Simulation summary

ordered AlP$_{0.5}$Sb$_{0.5}$ [R3m] by MACE-MPA-0 (machine-learned potential) -> average volume per atom 24.8 Å³ per atom
FeIr$_{2}$Rh intermetallic [I$\bar{4}$m2], at 4 gigapascals by rev-vdW-DF2 -> average volume per atom 13.4 Å³ per atom
titanium tin oxide (TiSnO$_{4}$) [I$\bar{4}$m2], (001) biaxial strain, ε = +4.5% by DFT (LDA) -> average volume per atom 12.7 Å³ per atom
scandium indium nitride (Sc$_{2}$InN$_{3}$) [P$\bar{3}$m1] by mBEEF -> average volume per atom 11.9 Å³ per atom
LaPdGa2Al4 [P4/mmm] by DFT-PBEsol -> average volume per atom 18.6 Å³ per atom
barium lanthanum copper antimonide (BaLaCu$_{2}$Sb$_{2}$) [P$\bar{3}$m1] by DFT-PBEsol -> average volume per atom 25.9 Å³ per atom
Na$_{6}$S$_{2}$Se [I4/mmm] by OFR2 -> average volume per atom 23.3 Å³ per atom
Mo2Si3C5 [R3m] by DFT-HSE06 -> average volume per atom 11.1 Å³ per atom
NaKInGaF6 [F-43m] by r²SCAN+D3(BJ)-ATM -> average volume per atom 14.2 Å³ per atom
SrAuZn$_{2}$Sn intermetallic [Imm2] by r²SCAN+rVV10+SOC -> average volume per atom 21.9 Å³ per atom
Ba2LaRuO6 [P-1], at 16 GPa by DFT-r2SCAN (remark: not the ground state) -> average volume per atom 14.2 Å³ per atom; vs experiment: Ba2LaRuO6 (P-1) at ambient pressure: volume 15.59 Å³/atom (diffraction)
Zn$_{2}$KBSe$_{3}$Cl$_{2}$ [R32] by r²SCAN+D3(BJ)-ATM -> average volume per atom 25.7 Å³ per atom
K$_{4}$SiCN$_{4}$ [C2/m] by DFT-r2SCAN -> average volume per atom 20.0 Å³ per atom
TaRuRhGa intermetallic [F$\bar{4}$3m] by DFT-r2SCAN -> average volume per atom 14.7 Å³ per atom
barium cobalt oxide (BaCoO$_{2}$) [Cmcm] by DFT-HSE06 -> average volume per atom 16.1 Å³ per atom; vs experiment: BaCoO2 (P3121): volume 16.62 Å³/atom (diffraction)
ordered Hf$_{0.5}$Zr$_{0.5}$SSe [Cm] by optB88-vdW -> average volume per atom 23.9 Å³ per atom
Sc$_{4}$Al$_{3}$ intermetallic [P6/mmm] by r²SCAN+rVV10 -> average volume per atom 20.1 Å³ per atom
ordered Mg$_{0.75}$Hg$_{0.25}$O [C2/m] by DFT-PBEsol -> average volume per atom 10.7 Å³ per atom
strontium rhodium phosphide (SrRhP) [P6$_{3}$/mmc] by DFT-r2SCAN -> average volume per atom 21.5 Å³ per atom
InAl3Sb4 [P3m1], +1% biaxial strain in the (11-20) plane by DFT-r2SCAN -> average volume per atom 31.2 Å³ per atom
HfGe2N4 [I-42d] by MS-PBEl -> average volume per atom 11.8 Å³ per atom
SrSbNO$_{2}$ [Ima2] by DFT-r2SCAN -> average volume per atom 13.1 Å³ per atom
ordered Ga$_{0.25}$Al$_{0.75}$P$_{0.75}$As$_{0.25}$ [Pmm2] by GFN1-xTB (tight binding) -> average volume per atom 21.7 Å³ per atom
HfO2 [Pca21], -0.5% uniaxial strain along [100] by PET-OMAD-S (machine-learned potential) -> average volume per atom 10.9 Å³ per atom; vs experiment: unstrained HfO2 (P21/c): volume 11.53 Å³/atom (diffraction)
rubidium magnesium antimonide (RbMgSb) [P4/nmm], at 1.5 gigapascals by DFT-r2SCAN -> average volume per atom 32.3 Å³ per atom
calcium aluminum nitride (Ca$_{2}$AlN$_{4}$) [I4/mmm] by rMS-RPBEl -> average volume per atom 13.0 Å³ per atom
Sn$_{2}$Pb$_{3}$S$_{3}$Se$_{2}$ [R3m], at 1 gigapascals by SevenNet-0 (machine-learned potential) -> average volume per atom 26.9 Å³ per atom
calcium magnesium carbide (Ca$_{3}$MgC$_{8}$) [Immm] by DFT-r2SCAN -> average volume per atom 16.1 Å³ per atom
ordered HfSn$_{0.5}$Ge$_{0.5}$O$_{4}$ [Cmmm] by DFT-r2SCAN -> average volume per atom 11.6 Å³ per atom
Y$_{2}$CN$_{2}$O$_{2}$ [P$\bar{3}$m1] by DFT-PBEsol -> average volume per atom 13.7 Å³ per atom
In$_{4}$HgP$_{4}$Se [R3m] by DFT-r2SCAN -> average volume per atom 26.4 Å³ per atom
ordered Sc$_{0.5}$In$_{0.5}$N [P3m1], -4.5% [1$\bar{1}$00] uniaxial strain by DFT-PBEsol -> average volume per atom 14.5 Å³ per atom